Simulation summary

Within TM, Hf₃RuZn₂ (space group P4/mmm, no. 123) is found to have a theoretical electronic band gap of 0.00 eV.
ZnPbF₆ (space group R-3, no. 148) (+3% strain along [1-100], no Poisson relaxation) was studied in WC, where its theoretical electronic band gap equals 2.08 eV.
La₂GaAl₂Sn (space group Amm2, no. 38) was studied in HISS, where its volume equals 25.5 Å³ per atom.
Cs₂SnCl₂I₂ (space group I4/mmm, no. 139) (biaxially strained by -0.8% in the (100) plane) was studied in DFT-LDA, where its strain energy equals 0.731 meV/atom and its mean in-plane stress σ∥ (positive = tensile) equals -0.388 GPa.
HfSiO4 (space group I41/amd) (+1% biaxial strain in the (100) plane) was studied in PET-MAD-S 1.6 (machine-learned potential), where its volume equals 10.9 Å³ per atom. Experimentally, unstrained HfSiO4 (I41/amd) has a volume of 10.73 Å³/atom (diffraction).
CuAl2-type Ta₂Ni was studied in DFT-LDA, where its volume equals 14.8 Å³ per atom. Measurements on it find a volume of 15.55 Å³/atom (diffraction).
Sr₃Ca₃SnS₈ (space group R-3m, no. 166) was studied in r²SCAN (remark: without LO-TO splitting), where its top zone-centre optical mode equals 274 cm⁻¹.
YInGe₂O₇ (space group C2, no. 5) (biaxially strained by +2% in the (001) plane) was studied in PET-OMAD-S (machine-learned potential), where its volume equals 13.6 Å³ per atom.
Y₃Co₂Ga (space group P4/mmm, no. 123) (biaxially strained by -2.25% in the (001) plane) was studied in HSE03, where its electronic DOS in a window of about ±0.2 eV centered on the Fermi energy equals 0.450 states/eV per atom, its spin polarization near the Fermi level equals 2.16 %, its largest atomic spin magnetic moment equals 1.661 Bohr magnetons, its strain energy equals 9.307 meV/atom and its mean in-plane stress σ∥ (positive = tensile) equals -3.058 GPa.
Within PET-MAD-S 1.6+D3(BJ) (machine-learned potential), ordered In₁.₅Ga₁.₅N₂As (space group P3m1, no. 156) is found to have a formation enthalpy of -0.17 eV/atom.
ZrOsSi (space group P-62m, no. 189) was studied in GGA-PBEsol, where its formation enthalpy equals -0.88 eV/atom.
InAl4Sb5 (space group Cm) was studied in GGA-PBEsol (remark: doubtful), where its static k value equals 14.3.